Within r2SCAN+U+rVV10, Mo<sub>3</sub>I<sub>8</sub> (#14) is found to have a d<sub>NN</sub>(Mo–I) of 2.77 Å and a nearest-neighbour I–I distance of 2.80 Å.
Measurements on Al4(PO4)3(OH)3 (C2/c) find a volume of 9.54 Å³/atom (diffraction). trolleite (Al<sub>4</sub>(PO<sub>4</sub>)<sub>3</sub>(OH)<sub>3</sub>) was studied in r2SCAN meta-GGA, where its volume equals 9.5 Å³ per atom.
Ag<sub>2</sub>Au<sub>4</sub>Zn (#65) was studied in r2SCAN meta-GGA, where its N_4d(E<sub>F</sub>) of Ag in states/(eV·Ag atom) equals 0.036, its N_5d(E<sub>F</sub>) of Au in states/(eV·Au atom) equals 0.078 and its N_3d(E<sub>F</sub>) of Zn in states/(eV·Zn atom) equals 0.006.
Within HSE06 hybrid DFT, In2SeS2 (I41md) is found to have a computed minimum direct band gap of 2.70 eV and a computed band gap with SOC of 2.65 eV.
Within r2SCAN+U, Cs2UTeI5 (I4mm) is found to have an average electron effective mass of 4.70 m₀.
Within r2SCAN meta-GGA, SrGaGe (#44) is found to have an avg. Bader charge (Sr) of 1.35 e, an avg. Bader charge (Ga) of -0.34 e and an avg. Bader charge (Ge) of -1.01 e.
KLiTiO<sub>3</sub> (#63) was studied in r2SCAN meta-GGA, where its average electron effective mass equals 2.10 m₀.
Experimentally, LaNiO3 (phase not stated) has a band gap of 0 eV (metallic, no gap). LaNiO<sub>3</sub> (#140) was studied in HSE06 hybrid DFT, where its computed electronic band gap equals 0.00 eV.
Within r2SCAN meta-GGA, Ba<sub>5</sub>(O<sub>2</sub>)(PO<sub>4</sub>)<sub>3</sub> (#176) is found to have an average electron effective mass of 39.00 m₀.
Ce3ThO8 (Pm-3m) was studied in r2SCAN + spin-orbit coupling, where its spin splitting ΔE<sub>VB</sub> equals 0.00 meV, its valence-band spin-splitting constant equals 0.00 eV Å, its conduction-electron spin splitting equals 0.00 meV and its linear spin-splitting coefficient of the conduction band equals 0.00 eV Å.
Within r2SCAN meta-GGA, Rb<sub>2</sub>W<sub>2</sub>O<sub>3</sub>(O<sub>2</sub>)<sub>4</sub>·3H<sub>2</sub>O (#2) is found to have a computed electronic band gap of 3.54 eV.
Within r2SCAN+rVV10, Rb<sub>2</sub>Mg<sub>2</sub>S<sub>3</sub> (#12) is found to have a Mg quadrupolar coupling constant C<sub>Q</sub> (absolute value) of 4.54 MHz and a maximum magnesium nuclear quadrupole resonance (NQR) frequency of 1.22 MHz.